According to r²SCAN, BaMgCr2O8 (barium magnesium chromium oxide) (space group No. 164) (remark: has imaginary modes) has a largest imaginary phonon frequency of -26 cm⁻¹, a max. phonon frequency of 1046 cm⁻¹ and a highest long-wavelength LO phonon frequency ωLO of 1030 cm⁻¹.

At the r2SCAN+U level, CdCo(AsO4)(OH) (space group No. 62) shows a max. phonon frequency of 3453 cm⁻¹, a highest long-wavelength LO phonon frequency ωLO of 3453 cm⁻¹, an average phonon wavenumber of 508 cm⁻¹, a Debye characteristic temperature from the first moment of the phonon spectrum of 975 K, a largest phonon DOS gap of 2402 cm⁻¹ and a vibrational energy at 0 K of 94.6 meV/atom.

According to r²SCAN, ZrAl8C7 (zirconium aluminum carbide) (space group No. 166) has a mean Zr on-site force constant of 219 N/m, a mean Al on-site force constant of 254 N/m and a mean C on-site force constant of 275 N/m.

At the r²SCAN level, In4Sn3O12 (indium tin oxide) (space group No. 1) (remark: signs depend on the cell's orientation) shows a linear EO (Pockels) coefficient r33 of -1.40 pm/V, a linear EO (Pockels) coefficient r22 of -0.77 pm/V, a linear EO (Pockels) coefficient r32 of 0.64 pm/V, a linear EO (Pockels) coefficient r43 of 0.59 pm/V, a linear EO (Pockels) coefficient r23 of -0.57 pm/V and a linear EO (Pockels) coefficient r13 of -0.57 pm/V.

At the r2SCAN+U and HSE06 level, nickelaustinite CaNi(AsO4)(OH) shows an εs of 8.7.

At the r²SCAN level, ordered Cd0.2Zn0.8Se (space group No. 160) shows a formation energy per atom of -0.82 eV/atom.

According to r²SCAN, ordered Ga0.5Al0.5N (space group No. 26) has an RMS atomic displacement (N, a axis, 298 K) of 0.060 Å, a r.m.s. amplitude of vibration of nitrogen parallel to the b axis at 298 K of 0.059 Å and a N c-axis RMS displacement at 298 K of 0.060 Å.

According to r²SCAN, ordered Mg0.5Zn0.5O (space group No. 33) has a largest linear electro-optic coefficient of 3.27 pm/V, a largest product of the cubed refractive index and the Pockels coefficient of 20.7 pm/V and a maximum n³r/ε with ε along the applied field of 2.70 pm/V.

At the r²SCAN level, SrNb2O6 (strontium niobium oxide) (space group No. 55) shows an εs of 49.3. When SrNb2O6 (P21/c) is measured, the static permittivity is 28 (polycrystal, 92% dense, 295 K, dielectric spectroscopy).

According to r²SCAN, Nb2Co7 intermetallic (space group No. 69) has an average phonon wavenumber of 188 cm⁻¹, a Debye characteristic temperature from the first moment of the phonon spectrum of 360 K, a vibrational energy at 0 K of 34.9 meV/atom and a specific heat at constant volume at 298 K of 0.348 J/(g K).

At the r2SCAN with spin–orbit coupling level, holes in BaSrAg2As2 (space group P-3m1) (remark: The undoped crystal's own electrons and holes change the coefficient by 10 μV/K or more up to 10¹⁸ per cm³ at 600 K and up to 10¹⁹ at 900 K, and the second set's often at heavier doping and lower temperature too. Those values hang on the gap, and on giving electrons and holes the same relaxation time. r2SCAN usually makes a gap too narrow. HSE06 gives these bands a gap of 0.52 eV) shows a Seebeck coefficient at 300 K and a carrier concentration of 1e+18 cm⁻³ of 280 uV/K, a Seebeck coefficient at 300 K and a carrier concentration of 1e+19 cm⁻³ of 152 uV/K and a Seebeck coefficient at 300 K and a carrier concentration of 1e+20 cm⁻³ of 57 uV/K.

According to r²SCAN, orthorhombic Cu3AsS4 (calculated at 300 K) has a phonon frequency below which 50% of the heat is carried for a grain size of 100 nm of 50 cm⁻¹ and a phonon frequency below which 90% of the heat is carried for a grain size of 100 nm of 106 cm⁻¹.

At the r²SCAN level, NaAlW2O8 (sodium aluminum tungsten oxide) (space group No. 15) (calculated at 300 K) shows a phonon frequency below which 50% of the heat is carried for a grain size of 100 nm of 57 cm⁻¹ and a phonon frequency below which 90% of the heat is carried for a grain size of 100 nm of 316 cm⁻¹.

According to r2SCAN+rVV10, Ga2AlAsTe3 (space group No. 8) (remark: without LO-TO splitting) has a highest phonon wavenumber at q = 0 (without LO–TO splitting) of 367 cm⁻¹.

At the HSE06 with spin–orbit coupling level, electrons in the conduction band of ZrGeTeSe3 (space group No. 36) shows a maximum S²σ/τ at 300 K for abs(S) ≥ 100 μV/K of 7.8 ×10¹⁰ W/(m K² s).

According to r2SCAN with spin–orbit coupling, holes in the valence band of Cu2CdSnTe3S (space group No. 8) (remark: The undoped crystal's own electrons and holes change the coefficient by 10 μV/K or more up to 10¹⁸ per cm³ at 300 K, up to 10¹⁹ at 600 K and up to 10²⁰ at 900 K, and the second set's often at heavier doping and lower temperature too. Those values, of which some even have their sign reversed, hang on the gap, and on giving electrons and holes the same relaxation time. r2SCAN usually makes a gap too narrow. HSE06 gives these bands a gap of 0.62 eV) has a highest power factor normalised by the relaxation time at 300 K of 7.1 ×10¹⁰ W/(m K² s), a highest power factor normalised by the relaxation time at 600 K of 26 ×10¹⁰ W/(m K² s) and a highest power factor normalised by the relaxation time at 900 K of 48 ×10¹⁰ W/(m K² s).

According to r²SCAN, Ba3MoO6 (barium molybdenum oxide) (space group No. 148) (calculated at 300 K) has a phonon frequency below which 50% of the heat is carried for a grain size of 100 nm of 41 cm⁻¹ and a phonon frequency below which 90% of the heat is carried for a grain size of 100 nm of 118 cm⁻¹.

According to r2SCAN+rVV10, C22H12MnO8 (space group P-1) has a max. phonon frequency of 3206 cm⁻¹, a highest long-wavelength LO phonon frequency ωLO of 3206 cm⁻¹, an average phonon wavenumber of 1019 cm⁻¹, a Debye characteristic temperature from the first moment of the phonon spectrum of 1955 K, a largest phonon DOS gap of 1208 cm⁻¹ and a vibrational energy at 0 K of 189.6 meV/atom.

At the r2SCAN+U level, CrP3O9 (space group No. 15) shows an energy above the convex hull of 11 meV/atom and a mass per unit volume of 3.01 g/cm³.

According to r²SCAN, spinel ZnSc2S4 (calculated at 600 K) has a κ_lat of 4.3 W/mK, a κL (isotopically pure) of 4.3 W/mK, a phonon thermal conductivity κph in grains of size 100 nm of 2.7 W/mK, a thermal diffusivity of the lattice of 2.2 mm²/s, a CV/V of 1.96 MJ/(m³ K) and a heat-capacity-weighted anharmonic linewidth-to-frequency ratio in percent of 3.4.

At the HSE06 with spin–orbit coupling level, holes in the valence band of Al2O3 (aluminum oxide) (space group No. 12) shows a highest power factor normalised by the relaxation time at 300 K of 16 ×10¹⁰ W/(m K² s), a highest power factor normalised by the relaxation time at 600 K of 22 ×10¹⁰ W/(m K² s) and a highest power factor normalised by the relaxation time at 900 K of 23 ×10¹⁰ W/(m K² s).

According to r²SCAN, γ′-V2O5 (space group No. 62) has a conduction-band Fröhlich electron–phonon coupling constant of 3.22, a polaron binding energy for electrons of 286 meV, an electron polaron mass of 4.8 m₀, a valence-band Fröhlich constant of 3.15, a hole polaron stabilization energy of 279 meV and a m_pol (holes) of 4.8 m₀.

At the r²SCAN level, Sr2EuCu2GaO7 (space group Ima2) shows an RMS atomic displacement (Sr, a axis, 298 K) of 0.077 Å, a r.m.s. amplitude of vibration of strontium parallel to the b axis at 298 K of 0.093 Å, a Sr c-axis RMS displacement at 298 K of 0.091 Å, an RMS atomic displacement (Eu, a axis, 298 K) of 0.069 Å, a r.m.s. amplitude of vibration of europium parallel to the b axis at 298 K of 0.064 Å and a Eu c-axis RMS displacement at 298 K of 0.063 Å.

At the r2SCAN+rVV10 and r2SCAN level, Ba2YGaS5 (barium yttrium gallium sulfide) (space group No. 36) shows a maximum effective transverse piezoelectric coefficient e31,f of 0.36 C/m2 and a largest energy harvesting figure of merit e31,f²/ε of 1.3 GPa.